DFT results

We ran r2SCAN+rVV10 on trigonal Hf$_{2}$SnS$_{3}$Te$_{3}$ [P3m1] and found that its cell volume per atom is 26.8 A^3/atom.

We ran SOGGA on orthorhombic MgB$_{2}$C$_{2}$ [Pnnm] and found that its formation energy from the elements is -0.10 eV per atom.

When Sc3ZrO [Pm-3m] is calculated with HSE, the near-Fermi-level density of states (DOS, window half-width ≈ 0.2 eV) is 1.006 states/eV per atom.

We ran r²SCAN on trigonal Be$_{3}$Zn$_{3}$S$_{5}$Se [P3m1] (under biaxial strain of +2% in the (0001) plane) and found that its cell volume per atom is 18.0 A^3/atom.

When hexagonal Ti$_{2}$InO [P6$_{3}$/mmc] is calculated with GGA-PBEsol (remark: without LO-TO splitting), the highest Γ-point phonon frequency is 485 cm-1.

We ran PET-OMat-S+D3(BJ) (machine-learned potential) on CsZnSb [P-6m2] and found that its C$_{44}$ is 10.83 GPa, its Poisson's ratio (Voigt–Reuss–Hill average) is 0.213, its longitudinal acoustic velocity (polycrystalline average) is 3.135 km s⁻¹, its transverse acoustic velocity v$_{T}$ in polycrystalline form is 1.892 km s⁻¹ and its θ$_{D}$^el is 188.9 K.

We ran GGA-PBEsol on orthorhombic PtRh$_{2}$Cd [Cmmm] (remark: without LO-TO splitting) and found that its highest Γ-point phonon frequency is 240 cm-1.

When orthorhombic ordered Hf$_{0.5}$Zr$_{0.5}$TaSi [Fmm2] is calculated with vdW-DF3-opt2, the calculated energy band gap is 0.00 eV.

When monoclinic AgCuIn$_{2}$S$_{2}$Te$_{2}$ [C2] is calculated with GGA-PBEsol, the softest optical mode frequency at q = 0 (negative if unstable) is 37.32 cm-1.

When YW5 [P2/m] is calculated with PET-MAD-S 1.6 (machine-learned potential), the cell volume per atom is 17.4 A^3/atom.

When HfO [P-62m] is calculated with optB88-vdW, the cell volume per atom is 12.5 A^3/atom.

We ran MACE-MPA-0 (machine-learned potential) on monoclinic Lu$_{2}$AuZn [Pm] and found that its formation energy from the elements is -0.62 eV per atom.

When 3R β-CuCNS [R3m] is calculated with PET-OMAD-S (machine-learned potential), the cell volume per atom is 16.6 A^3/atom. In the lab, CuCNS (Pbca) shows a volume of 16.53 Å³/atom (diffraction).

When tetragonal BaMgSnSe$_{4}$ [P4/nbm] is calculated with GGA-PBEsol, the C$_{13}$ is 10.56 GPa, the C$_{33}$ is 60.30 GPa, the C$_{44}$ is 8.55 GPa, the Poisson's ratio (Voigt–Reuss–Hill average) is 0.276, the longitudinal acoustic velocity (polycrystalline average) is 2.961 km s⁻¹ and the transverse acoustic velocity v$_{T}$ in polycrystalline form is 1.648 km s⁻¹.

We ran rMS-RPBEl on rhombohedral InGa$_{5}$Sb$_{6}$ [R3] (under biaxial strain of -2% in the (0001) plane) and found that its elastic strain energy is 8.825 meV atom⁻¹ and its mean biaxial stress (tension positive) is -2.444 GPa.

We ran optB88-vdW on tetragonal TiWCu$_{2}$Ge$_{4}$ [P4mm] and found that its near-Fermi-level density of states (DOS, window half-width ≈ 0.2 eV) is 0.320 states/eV per atom.

We ran vdW-DF3-opt1 on tetragonal ZrIr$_{2}$Zn [P4/mmm] (under biaxial strain of +0.75% in the (110) plane) and found that its cell volume per atom is 15.5 A^3/atom.

We ran LDA on orthorhombic AgAuSn$_{8}$ [C222] and found that its near-Fermi-level density of states (DOS, window half-width ≈ 0.4 eV) is 0.465 states/eV per atom and its Γ-point frequency of the computational cell's topmost phonon branch is 157.8 cm-1.

When TaCrIr10 [C2/m] is calculated with LDA, the near-Fermi-level density of states (DOS, window half-width ≈ 0.4 eV) is 0.816 states/eV per atom, the spin polarisation in the vicinity of the Fermi level is 7.22 % and the maximum spin magnetic moment on a single atom is 0.834 μ_B.

When RbCsTe [P4/nmm] is calculated with GGA-PBEsol, the θ$_{D}$^el is 101.9 K.

We ran MEAM (force field) on orthorhombic Mn$_{2}$FeNi [Pmm2] (pressure: 4 GPa) (remark: without LO-TO splitting) and found that its highest Γ-point phonon frequency is 264 cm-1.

When monoclinic Bi$_{3}$SbO$_{2}$Te$_{4}$ [Cm] is calculated with GGA-PBEsol (remark: doubtful), the one-third of the trace of the high-frequency dielectric tensor is 21.60 and the long-wavelength index of refraction (isotropic average) is 4.647.

When LaPtN [P42/mmc] is calculated with BEEF-vdW, the near-Fermi-level density of states (DOS, window half-width ≈ 0.2 eV) is 0.487 states/eV per atom.

When Nb6GePt [Pm-3] is calculated with SG4, the formation energy from the elements is -0.38 eV per atom.

We ran GGA-PBEsol on monoclinic Na$_{2}$TiCrS$_{4}$ [P2/m] (remark: doubtful: a reported test of magnetic order or of stability may not show what is said of it) and found that its net spin moment is 0.26 Bohr magnetons per atom.

We ran HSE on YAgO [P4/nmm] and found that its formation energy from the elements is -2.13 eV per atom.

We ran r²SCAN on trigonal Fe$_{2}$Al [P$\bar{3}$m1] and found that its unit cell dimension a is 4.085 angstrom, its cell length c is 2.557 angstrom, its density ρ is 6.232 g cm⁻³, its mean NN distance is 2.476 angstrom and its average distance d$_{avg}$ from Fe to the 14 nearest atoms is 2.697 angstrom.

When B19 TiPd [Pmma] is calculated with r²SCAN (remark: without LO-TO splitting), the highest Γ-point phonon frequency is 247 cm-1.

When TaCo2Ni [P4/mmm] is calculated with GGA-PBEsol, the bulk modulus is 261 GPa.

We ran r2SCAN+D3(BJ) on LiNaSO4 [I-4] and found that its m$_{e}$* is 0.60 mₑ.

We ran GGA-PBEsol on monoclinic ordered GeS$_{0.6}$Te$_{0.4}$ [C2/m] and found that its softest optical mode frequency at q = 0 (negative if unstable) is -111.3 cm-1.

When tetragonal LaLiBi$_{2}$ [P4/nmm] (fixed LaPdBi$_{2}$ cell) is calculated with WC, the near-Fermi-level density of states (DOS, window half-width ≈ 0.2 eV) is 0.289 states/eV per atom.